* rhombohedral Cl$_6$Na$_2$PbSn [R3], under uniaxial strain of -3% in the [0001] direction: PBEsol V/N 27.7 A^3/atom
* InGa2AsSb2 [P3m1], -1.5% biaxial strain in the (10-10) plane: rSCAN near-Fermi-level density of states (DOS, window half-width ≈ 0.2 eV) 0.045 states/eV per atom
* tetragonal RhRu$_3$Sn$_8$ [P422], under biaxial strain of +2% in the (100) plane: PBEsol near-Fermi-level density of states (DOS, window half-width ≈ 0.4 eV) 0.578 states/eV per atom, strain energy E$_s$ 11.31 meV/atom, average in-plane stress (σ$_{xx}$ + σ$_{yy}$)/2 (tensile > 0) 4.465 GPa
* vacancy-ordered double perovskite Br$_6$Cs$_2$Zr, constrained to the Rb$_2$ZrBr$_6$ lattice: LDA average high-frequency dielectric constant 3.740, direction-averaged n(0) 1.934, birefringence Δn (n$_e$ − n$_o$) 0.000
* TaNiCo2Cu2 [Imm2]: PBEsol+DMFT highest long-lived on-site d-electron moment in the paramagnetic (PM) phase 0.426 μ_B, maximum short-time (τ = 0) d-shell moment 1.478 μ_B, quasiparticle mass enhancement 1/Z 1.664
* orthorhombic MoNb [Imma]: r2SCAN+rVV10 V/N 16.5 A^3/atom
* MoIr7 [Fm-3m]: SevenNet-0 (machine-learned potential) E$_{form}$ -0.11 eV per atom
* monoclinic HfNiS$_4$Zr [Cm], under biaxial strain of +1% in the (001) plane: PBEsol V/N 18.7 A^3/atom
* monoclinic Ag$_2$C$_4$KN$_4$Na [P2/m], under 4 GPa: PBE0 calculated band gap 4.65 eV
* 3R-MoSe$_2$ [R3m], under uniaxial strain of +1% in the [1$\bar{1}$00] direction: HSE06+D3 softest optical mode frequency at q = 0 (negative if unstable) 177.0 cm⁻¹
* rhombohedral AuCs$_3$K$_2$Sb$_2$ [R$\bar{3}$m]: v2-sregTM effective mass of electrons 0.22 m₀
* SrGeO3 [Pm-3m], at 10 GPa: MACE-MPA-0 (machine-learned potential) V/N 10.8 A^3/atom; vs experimental value: SrGeO3 (C2/c) at ambient pressure: volume = 15.91 Å³/atom (293 K, diffraction)
* monoclinic Hg$_3$MgS$_2$Te$_2$ [Pm]: r2SCAN (remark: doubtful: the gap is so narrow that the bands may be crossed or inverted) calculated band gap 0.02 eV
* Ga5NAs4 [I-4]: HSE06 E$_{form}$ -0.38 eV per atom
* scheelite-type BaO$_4$W, under 3 GPa: r2SCAN V/N 16.1 A^3/atom
* Mn2AlGe [I4mm]: r2SCAN+rVV10 (remark: doubtful: the average over energy may be far from the value at the Fermi level itself, and can even change the other way) near-Fermi-level density of states (DOS, window half-width ≈ 0.2 eV) 0.581 states/eV per atom
* tetragonal Al$_2$CuSc [P4/mmm]: LDA E$_{form}$ -0.41 eV per atom
* In2Ga2BSb5 [I-4m2]: HISS (remark: doubtful) calculated band gap 0.33 eV
* zinc blende MgSe, under biaxial strain of +0.8% in the (001) plane: SOGGA11 (remark: doubtful: the cells may be in different spin or electronic states, so their differences needn't come from the stated change) calculated band gap 3.51 eV; vs experimental value: unstrained MgSe (zincblende, F-43m): band gap = 4.0 eV
* rhombohedral In$_2$N$_5$Sc$_2$Y [R$\bar{3}$m], under biaxial strain of -0.75% in the (0001) plane: HSE06 calculated band gap 2.36 eV
* Cu2GaBTe4 [I-4], under uniaxial strain of -1% in the [100] direction: r2SCAN calculated band gap 1.02 eV
* C49 TiSi2 [Cmcm]: HSE12s+SOC V/N 13.9 A^3/atom; vs experimental value: TiSi2 (Fddd): volume = 14.14 Å³/atom (diffraction)
* tetragonal Mo$_3$Nb [P4$_2$/mmc]: r2SCAN+SOC V/N 16.4 A^3/atom
* tetragonal AgCo$_2$Ni$_3$ [P4/mmm], under biaxial strain of +0.75% in the (001) plane: EAM (force field) softest optical mode frequency at q = 0 (negative if unstable) 73.91 cm⁻¹